Computed values

crystal	symmetry	functional	result	measured
awaruite (FeNi3)	-	revTPSS	mean atomic volume 10.6 Å³/atom	volume 11.14 Å³/atom (diffraction)
tetragonal Zr2Co	I4/mcm	revTPSS	formation energy from the elements -0.25 eV atom⁻¹	formation enthalpy -79.19 kJ/mol (298 K, direct synthesis calorimetry)
matlockite-type PbBrF	-	HSE06+D3	computed smallest direct gap 3.54 eV	-
AlVTe2O8	P21/c	PBE+D3	mean atomic volume 12.9 Å³/atom	volume 13.05 Å³/atom (298 K, diffraction)